DFT results

With DFT (PBEsol), we obtain for Ti12In2TlSn (space group No. 187) (uniaxial [0001] strain of +2.25%, laterally clamped) a mean density of states in a window of roughly ±0.4 eV centred on E_F of 1.245 states/eV per atom, a ΔE vs. the undeformed cell of 6.193 meV per atom and a uniaxial normal stress (compression negative) of 4.847 GPa. With DFT (PBEsol), we obtain for La5Si3 (space group No. 140) a mean density of states in a window of roughly ±0.4 eV centred on E_F of 0.951 states/eV per atom. Calculations on Sr3Ta2SnO9 (space group No. 123) with DFT (PBE) yield a mean density of states in a window of roughly ±0.4 eV centred on E_F of 0.200 states/eV per atom. Calculations on Ba2CuCrF8 (space group No. 69) ((100) in-plane biaxial strain of +1.5%) with DFT (PBE) (remark: doubtful) yield a mean density of states in a window of roughly ±0.4 eV centred on E_F of 0.388 states/eV per atom and a spin polarization around the Fermi energy of 43.12 %. With LAK, we obtain for TaWO4 (space group P-421m) (+1.5% uniaxial strain along [100]) a mean density of states in a window of roughly ±0.4 eV centred on E_F of 0.341 states/eV per atom. Calculations on ScB12 (space group Fm-3m) (-2.25% biaxial strain in the (110) plane) with DFT (LDA) yield a mean density of states in a window of roughly ±0.4 eV centred on E_F of 0.078 states/eV per atom. Calculations on ordered W0.5Mo1.5N (space group No. 8) ((001) in-plane biaxial strain of -4.5%) with PW91 yield a mean density of states in a window of roughly ±0.4 eV centred on E_F of 0.517 states/eV per atom. Calculations on Mn3Pt (space group No. 115) ((001) in-plane biaxial strain of -0.75%) with DFT (r2SCAN) yield a mean density of states in a window of roughly ±0.4 eV centred on E_F of 0.622 states/eV per atom and a maximum local spin moment of 3.470 μB. As measured, unstrained Mn3Pt (Pm-3m) has an ordered moment of 3 μB (for Mn, 77 K, neutron powder diffraction). Calculations on SnTe2 (tin ditelluride) (space group No. 227) with DFT (LDA) yield a mean density of states in a window of roughly ±0.4 eV centred on E_F of 0.642 states/eV per atom. With DFT (r2SCAN), we obtain for Pb2Si6CGe7 (space group No. 156) (under 1.5 GPa) a mean density of states in a window of roughly ±0.4 eV centred on E_F of 0.161 states/eV per atom. With DFT (PBE), we obtain for Nb2SSe3 (space group P-6m2) (remark: doubtful) a mean density of states in a window of roughly ±0.4 eV centred on E_F of 0.713 states/eV per atom. Calculations on body-centered cubic metallic lithium (starting from a body-centered cubic lattice) with DFT (PBEsol) yield a mean density of states in a window of roughly ±0.4 eV centred on E_F of 0.483 states/eV per atom and an E − E_fcc of 5.77 meV per atom.